Calculated properties

r2SCAN gives KNa2Au3As2 (space group R-3m) an average volume per atom of 24.2 Å³ per atom.

rev-vdW-DF2 predicts that AlGa2S3 (space group Cm) has an average volume per atom of 21.9 Å³ per atom.

EAM (force field) predicts that Pt5Au4 (space group I4/mmm) has an average volume per atom of 17.0 Å³ per atom.

HISS gives FeCoNi6 (space group Fm-3m) an average volume per atom of 11.2 Å³ per atom.

PBEsol gives Zn4STe3 (space group P-43m) an average volume per atom of 25.6 Å³ per atom.

r2SCAN predicts that YFeIrSi2 (space group I-4m2) has an average volume per atom of 15.7 Å³ per atom.

r2SCAN gives K2Hg2AsSb (space group P3m1) an average volume per atom of 32.3 Å³ per atom.

MACE-MPA-0 (machine-learned potential) gives B2 Co1 La1 Ru1 (space group I-4m2, No. 119) an average volume per atom of 14.5 Å³ per atom.

PET-OMat-S+D3(BJ) (machine-learned potential) gives Bi2 Ga1 In2 Sb1 Se9 (space group Cm, No. 8) an average volume per atom of 25.7 Å³ per atom.

r2SCAN predicts that Au4 Hf3 (space group I4/mmm, No. 139) (remark: doubtful) has an average volume per atom of 18.9 Å³ per atom.

PBEsol predicts that Ag5 Cu1 Ti4 (space group Amm2, No. 38) has an average volume per atom of 16.1 Å³ per atom.

PET-OMat-S (machine-learned potential) predicts that Mg4 Sc1 Se5 (space group I4/mmm, No. 139) has an average volume per atom of 20.9 Å³ per atom.

rVV10 gives TaMo3Se4S2Te2 (space group Cm) an average volume per atom of 22.4 Å³ per atom.

HSE06+D3 gives Ga1 In3 Se4 (space group Cm, No. 8) an average volume per atom of 28.7 Å³ per atom.

HSE06 gives Y2Au2Zn3 (space group C2/m) an average volume per atom of 19.9 Å³ per atom.

PBEsol gives BaO2 (space group Immm) an average volume per atom of 17.8 Å³ per atom. Experiment gives BaO2 (I4/mmm) a volume of 16.52 Å³/atom (diffraction).